Compound; Symmetry; System; Functional; Remark; Magnetic moment per atom [μB per atom]; measured
Fe2PdPt; Pmmm; -; vdW-DF; -; 1.62; -
FePt; -; slab cut parallel to the (110) plane, approximately 8 Å thick, with Mn on the outermost Fe sites; DFT-PBEsol; -; 1.91; -
MnFeB2; -; (100) film, about 7 Å thick (on the ordered crystal's own axes), with Os for the outermost Fe; DFT-PBE; -; 0.78; -
CoNiPt; P4/nmm; (100) facet, thickness t = 3.9 Å; DFT-PBEsol; doubtful; 0.99; -
CaRuO3; Pnma; -; DFT-PBEsol; -; 0.23; -
FeNbO2Se2; P2/m; -; rev-vdW-DF2; -; 0.51; -
B2 CoFe; -; (110) facet, thickness t = 15.8 Å; DFT-PBEsol; -; 2.23; -
full-Heusler Fe2MnSi; -; (110) facet, thickness t = 7.7 Å; DFT (LDA); -; 0.51; -
FeNi; Pm-3m; -; DFT-PBEsol; -; 1.70; Fe0.5Ni0.5 (alloy, Fm-3m): saturation moment per atom = 1.65 μB (magnetisation)
CrHfN3Ti; Imm2; (010) facet, thickness t = 8.6 Å; DFT-r2SCAN; -; 0.40; -
FeMnNi2; I-4m2; (100) facet, thickness t = 5.2 Å; DFT-PBEsol; not the ground state; 1.86; -
Nb2O8TiV; Immm; -; DFT-PBEsol; -; 0.20; -
As2Cd2Eu; P-3m1; -; DFT-PBE; -; 1.39; saturation moment per atom = 1.4 μB (trigonal layered, 4 K, magnetometry)
Co5FeGa2Ti4; Amm2; -; DFT (LDA); -; 0.15; -
Pd2Ni3; -; (100) film, about 7 Å thick ({211} on the underlying cubic axes); PW91; -; 0.57; -
bcc Fe; Im-3m; (110) surface, 13.8 Å film; DFT-PBEsol; -; 2.24; -